{"compound": "Be3Cu2Pd", "space_group": "P-3m1, trigonal", "method": "r2SCAN+rVV10", "volume [Å³ per atom]": 10}
{"compound": "As2Te3", "space_group": "P-31c, trigonal", "method": "r2SCAN+rVV10", "volume [Å³ per atom]": 29, "experiment": "As2Te3 (C2/m): volume = 28.45 Å³/atom (diffraction)"}
{"compound": "Bi3Na2RbTe3S3", "space_group": "C2/m, monoclinic", "method": "r2SCAN+rVV10", "volume [Å³ per atom]": 32}
{"compound": "FeSe", "space_group": "I-4m2, tetragonal", "method": "r2SCAN+rVV10", "volume [Å³ per atom]": 22, "experiment": "FeSe (P4/nmm): volume = 19.68 Å³/atom (293 K, diffraction)"}
{"compound": "Cu5Ni2Sc2", "space_group": "C2/m, monoclinic", "method": "DFT (PBEsol)", "volume [Å³ per atom]": 13}
{"compound": "Ge3Si5", "space_group": "P-3m1, trigonal", "method": "r2SCAN+rVV10", "volume [Å³ per atom]": 21}
{"compound": "Er2MnN3", "space_group": "Immm", "method": "r2SCAN meta-GGA", "volume [Å³ per atom]": 12}
{"compound": "Nb12TaNaO33", "space_group": "Amm2, orthorhombic", "method": "r2SCAN meta-GGA", "volume [Å³ per atom]": 15}